DFT results

With PBEsol, we obtain for rock salt barium selenide in Fm-3m a static dielectric constant of 13.7. Experiment gives BaSe (Fm-3m) a static permittivity of 10.7. Calculations on ZrTiSiGe in Pmm2 with PBE yield a formation energy of -0.53 eV/atom. With PBEsol, we obtain for PbZrO3 in Amm2 (+0.8% biaxial strain in the (010) plane) a hole mass (harmonic mean over directions) of 0.595 m_e, an energy relative to the unstrained cell of 1.046 meV/atom and a mean in-plane stress, positive in tension of 1.693 GPa. With r2SCAN, we obtain for RhLaGe3 in I4mm a lattice constant a of 4.438 Å, a lattice constant c of 10.08 Å, a density of 7.691 g/cm³, a mean distance to the nearest neighbour of 2.590 Å, a shortest distance from Ge to its first shell of neighbours of 2.410 Å and a longest distance from Ge to its first shell of neighbours of 2.735 Å. In the lab, it shows a = 4.423 Å (single crystal, 300 K, single-crystal X-ray diffraction). With r2SCAN, we obtain for Al4Ba in I4/mmm (ε_[001] = +1.5%, uniaxial) a mean transverse strain of -0.406 %. With rVV10, we obtain for BiTeCl (bismuth tellurochloride) in P63mc a hole mass (harmonic mean over directions) of 0.653 m_e. Calculations on PbSnSeTe in R3m (at 2 GPa) with PBEsol yield a lattice constant a of 4.327 Å, a lattice constant c of 21.17 Å, a density of 7.727 g/cm³, a mean distance to the nearest neighbour of 3.008 Å, a shortest distance from Pb to its first shell of neighbours of 3.036 Å and a longest distance from Pb to its first shell of neighbours of 3.157 Å. With SCAN, we obtain for ZrHf5N6 in P2/m (remark: doubtful: it includes the strain energy of another functional's geometry) a formation energy of -1.97 eV/atom.